{"compound": "Rh7Zn", "space_group": "Fm-3m", "method": "DFT-HSE06", "calculated band gap [eV]": 0.00}
{"compound": "Li4PbP2", "space_group": "R-3m", "method": "MACE-MPA-0 (machine-learned potential)", "compression modulus [GPa]": 22}
{"compound": "C8H6N2S6", "space_group": "P21/c", "method": "DFT (LDA)", "me* [m₀]": 0.75}
{"compound": "ScBiTe3", "space_group": "P-1", "method": "r2SCAN+rVV10", "calculated minimum direct band gap [eV]": 1.210}
{"compound": "Zr2InSe4", "space_group": "P2/m", "method": "MACE-MPA-0 (machine-learned potential)", "V/N [Å3/atom]": 28.6}
{"compound": "Hf3B2N", "space_group": "P-3m1", "method": "DFT-HSE06", "V/N [Å3/atom]": 13.1}
{"compound": "stillwellite-type PbBPO5", "system": "external pressure of 3 GPa", "method": "DFT-HSE06", "V/N [Å3/atom]": 11.6, "observed": "PbBPO5 (P3121) at ambient pressure: volume 11.55 Å³/atom (diffraction)"}
{"compound": "MgZn7O8", "space_group": "Cm", "system": "+1.6% biaxial strain in the (100) plane", "method": "HSE06@PBE", "calculated minimum direct band gap [eV]": 2.766}
{"compound": "Mo2AlN", "space_group": "P63/mmc", "method": "DFT-r2SCAN", "remark": "doubtful: it includes the strain energy of another functional's geometry", "formation energy per atom [eV/atom]": -0.28}
{"compound": "MgZn2SeTe2", "space_group": "P3m1", "method": "DFT-PBEsol", "formation energy per atom [eV/atom]": -0.59}
{"compound": "PtAg15", "space_group": "P-6m2", "method": "DFT-PBEsol", "lowest zone-centre optic mode frequency (negative when imaginary) [1/cm]": 50.09}
{"compound": "B6AlPSb6", "space_group": "Imm2", "method": "DFT-r2SCAN", "me* [m₀]": 0.33}